Task: estimate the DFT-PBEsol result for Ge1 P4 Sn2 [P21/m].
Answer: formation energy 0.26 eV/atom

Q: What does DFT-PBE give for NbTi [Cmmm]?
A: The density of states within about 0.2 eV of the Fermi level is 1.641 states/eV per atom and the mean Fermi velocity is 3.735 10⁵ m/s.

Q: What does DFT-PBE give for C2 Nb1 Sc1 [R-3m] (+1% biaxial strain in the (0001) plane)?
A: The lattice constant a is 3.234 Å, the lattice constant c is 15.82 Å, the density is 5.625 g/cm³, the mean distance to the nearest neighbour is 2.265 Å, the shortest distance from C to its first shell of neighbours is 2.244 Å and the longest distance from C to its first shell of neighbours is 2.330 Å.

As measured, Cd (P63/mmc) at ambient pressure has a volume of 21.59 Å³/atom (diffraction).
Task: estimate the DFT-PBEsol result for hcp cadmium [P63/mmc] (at 4.5 GPa) (remark: doubtful: the cell may not be fully relaxed).
Answer: volume 19.5 Å³/atom

Q: What does DFT (LDA) give for In1 N4 Sc1 Y2 [P4mm]?
A: The volume is 12.9 Å³/atom.

Q: What does DFT-PBEsol give for Cd1 Ga4 O8 Zn1 [F-43m]?
A: The volume is 11.0 Å³/atom.

Q: What does DFT-PBEsol give for Cu1 In2 S2 Sb1 [I-4m2]?
A: The lattice constant a is 4.209 Å, the lattice constant c is 16.84 Å, the density is 5.334 g/cm³ and the mean distance to the nearest neighbour is 2.475 Å.

Q: What does DFT-PBE give for Al2 P1 Sb1 [R3m] (at 8 GPa)?
A: The lowest optical phonon at the zone centre (negative if imaginary) is 56.34 cm⁻¹.

Q: What does SevenNet-0 (machine-learned potential) give for Au1 Na3 O1 [Pm-3m]?
A: The shear modulus (Hill average) is 19.80 GPa, the Young's modulus (Hill average) is 49.49 GPa, the elastic constant C11 is 63.33 GPa, the elastic constant C12 is 17.70 GPa, the elastic constant C44 is 18.02 GPa and the Poisson's ratio (Hill average) is 0.249.

Q: What does DFT-PBEsol give for ScRuAl2O6 [R3]?
A: The density of states within about 0.2 eV of the Fermi level is 0.544 states/eV per atom, the spin polarisation near the Fermi level is -99.44 % and the largest spin moment on one atom is 0.762 μB.

Task: estimate the DFT (r2SCAN) result for Hf1 La1 Li1 O6 Ti1 [F-43m].
Answer: density 6.234 g/cm³, mean distance to the nearest neighbour 2.118 Å, lattice constant a 7.931 Å and mean distance from the Li site to its 12 nearest neighbours 2.804 Å

Q: What does HSE06@PBE give for As1 In2 P1 [F-43m] (-2.4% biaxial strain in the (001) plane)?
A: The calculated smallest direct gap is 0.829 eV.